First-principles data

Formula & Symmetry & System & Functional & Remark & Atomic volume [Å3/atom] & observed \\
\hline
Y4SiGe3O14 & Pm & - & PBEsol & - & 13.3 & - \\
Ag$_2$TeI$_6$ & P-31m, no. 162 & - & MACE-MPA-0+D3(BJ) (machine-learned potential) & - & 34.9 & - \\
Mg$_6$LaHf & P4/mmm, no. 123 & - & PET-OMat-S (machine-learned potential) & - & 24.1 & - \\
MoAu$_6$Al & P4/mmm, no. 123 & - & HISS & not the ground state; doubtful & 17.4 & - \\
VIrPd & P6$_3$/mmc, no. 194 & - & PBEsol & - & 13.8 & - \\
Ta3Ru & Immm & - & SCAN+rVV10 & - & 16.4 & - \\
Ag$_2$SiTe$_3$ & Cmc2$_1$, no. 36 & - & r2SCAN & - & 30.5 & - \\
Li$_2$CdSiSe$_3$Te & Cm, no. 8 & - & optB88-vdW & - & 25.8 & - \\
Zn$_2$Sb$_2$O$_7$ & C2/c, no. 15 & - & PBEsol & - & 14.3 & - \\
KTlI$_2$ & R3m, no. 160 & - & SevenNet-l3i5 (machine-learned potential) & - & 45.7 & - \\
HfTiO4 & I41md & - & r2SCAN & - & 11.5 & - \\
Sc3NbN4 & Cmmm & - & HSE06 & - & 10.9 & - \\
ZrHf3C4 & Cmmm & - & HSE03 & - & 12.6 & - \\
moissanite-6H (carborundum) & - & at 5 GPa & PET-OMat-S (machine-learned potential) & - & 10.3 & SiC (6-layer polytype, P63mc) at ambient pressure: volume = 10.36 Å³/atom (diffraction) \\
Ag$_2$Rh$_5$ & I4/mmm, no. 139 & +1% [001] uniaxial strain & PET-OMat-S (machine-learned potential) & - & 15.1 & - \\
scandium monotelluride & P6$_3$/mmc, no. 194 & - & PBEsol & - & 24.3 & volume = 24.71 Å³/atom (293 K, diffraction) \\
Ba2ZrTaO6 & Fm-3m & - & LDA & - & 13.7 & - \\
ZnAl2SnN4 & I-42m & - & PBEsol & - & 11.8 & - \\
TlAg$_2$InCl$_6$ & R-3, no. 148 & - & r2SCAN & - & 29.4 & - \\
monoclinic lanthanum scandium tantalum oxide LaScTa₂O₈ & C2, No. 5 & - & PBEsol & - & 12.2 & - \\
Sr$_2$CuIrIn$_4$ & Amm2, no. 38 & - & vdW-DF2 & - & 27.2 & - \\
W$_2$SiGe & P2/m, no. 10 & - & PBEsol & - & 14.8 & - \\
Pt$_6$SiGe$_3$ & C2/m, no. 12 & +0.8% [100] uniaxial strain & HSE06 & - & 15.7 & - \\
silver thioaluminate & R-3m, no. 166 & - & MACE-MPA-0 (machine-learned potential) & - & 20.1 & AgAlS2 (P3m1): volume = 18.14 Å³/atom (diffraction) \\